| Crystal | Symmetry | System | experimental value | Functional | Result |
|---|---|---|---|---|---|
| MgZnTiO₄ | Imma, No. 74 | - | - | r2SCAN meta-GGA | bulk modulus 170 GPa |
| OsSbTe | P2₁/c, No. 14 | non-spin-polarized | OsSbTe (arsenopyrite type, P21/c): density 10.96 g/cm³ (298 K, X-ray density) | DFT (PBE) | density 10.58 g/cm³; cohesive energy 4.57 eV/atom |
| AgHgSI | P222₁, No. 17 | - | - | r2SCAN meta-GGA | formation energy -0.25 eV per atom |
| Ca7Fe2O9 | P-3m1 | - | - | r2SCAN+U | magnetic moment 0.00 μB per atom |
| LiRhHg | I4mm | - | - | r2SCAN meta-GGA | density 11.17 g/cm³; energy above competing phases 162 meV/atom; cohesive energy 2.58 eV/atom; states at Fermi level 0.41 per eV per atom |
| Fe₂Be₃Zn | P6₃/mmc, No. 194 | - | - | DFT (PBE) | volume 9.7 Å³ per atom |
| Ba₃Bi₂ | P3̄m1, No. 164 | - | - | HSE06 hybrid DFT | computed band gap 0.66 eV |
| Al (aluminum) | Im3̄m, No. 229 | - | Al (Fm-3m): volume 16.60 Å³/atom (diffraction) | r2SCAN meta-GGA | volume 16.2 Å³ per atom |
| HfONH | Pnma | - | - | r2SCAN meta-GGA | volume 9.2 Å³ per atom |
| K4AgI3 | Pm-3m | - | - | r2SCAN+rVV10 | formation energy -1.19 eV per atom |
| KNaTe | P6₃/mmc, No. 194 | - | - | r2SCAN meta-GGA | density 3.12 g/cm³; energy above competing phases 44 meV/atom; cohesive energy 2.57 eV/atom |
| AlVO₄ (aluminium vanadate) | F4̄3m, No. 216 | non-spin-polarized | - | r2SCAN+U | formation energy -2.75 eV per atom |
| WTeO₆ | R32, No. 155 | - | - | r2SCAN meta-GGA | computed band gap 2.36 eV |
| MoO₂ (molybdenum dioxide) | Pnma, No. 62 | - | MoO2 (P21/c): formation enthalpy -583.7 kJ/mol (298 K, nonstoichiometric compound) | r2SCAN+U | formation energy -1.95 eV per atom |
| BaAlBO₄ | R3, No. 146 | - | - | DFT (PBEsol) | magnetic moment 0.00 μB per atom |
| Pb₃Te₂Br₂ | R3̄m, No. 166 | - | - | r2SCAN with spin-orbit coupling | spin splitting at the valence edge in r2SCAN 0.000 meV; Rashba coefficient of the valence edge in r2SCAN 0.00 eV Å; spin splitting at the conduction edge in r2SCAN 0.000 meV; Rashba coefficient of the conduction edge in r2SCAN 0.00 eV Å; valley splitting of the valence edge in r2SCAN 0.000 meV |
| LiAlS₂ (lithium aluminum disulfide) | Pmc2₁, No. 26 | - | - | HSEsol | magnetic moment 0.00 μB per atom |
| MgBe₃O₄ | Pmn2₁, No. 31 | - | - | r2SCAN meta-GGA | formation energy -2.90 eV per atom |
| CaMnO₂ | C2/c, No. 15 | - | - | r2SCAN+U | formation energy -2.61 eV per atom |
| MnCuAs | Pnma | - | - | DFT (PBE) | computed band gap 0.00 eV |
| Gd5Ni3 | P63/mcm | - | - | DFT (PBE) | formation energy -0.26 eV per atom |
| chalcopyrite zinc germanium arsenide | - | - | formation enthalpy -73.2 kJ/mol | r2SCAN meta-GGA | formation energy -0.23 eV per atom |
| Li4Ag2Sn | C2/m | - | - | r2SCAN+rVV10 | formation energy -0.24 eV per atom |
| Rb3Fe4Cl12 | R-3 | - | - | r2SCAN+U | magnetic moment 0.00 μB per atom |